Computed values

SrCu2Ga (R-3m) / PBE / volume: 21 Å^3/atom [measured: volume = 20.96 Å³/atom (diffraction)]
ordered EuMg0.5Zn0.5 (Fm-3m) / PBE / volume: 29 Å^3/atom
Cu3MnO5 (P-1) / r²SCAN / volume: 10 Å^3/atom
Na2UTcO6 (P21/c) / r2SCAN+U / volume: 12 Å^3/atom
Sr3CaTiO6 (I4mm) / r²SCAN / volume: 15 Å^3/atom
BaPdF4 (I4/mcm) / r2SCAN+rVV10 / volume: 17 Å^3/atom
Fe3Co4Al (I41/amd) / r²SCAN / volume: 11 Å^3/atom
ZrIr2 (Fd-3m) / PBE / volume: 17 Å^3/atom [measured: volume = 16.61 Å³/atom (diffraction)]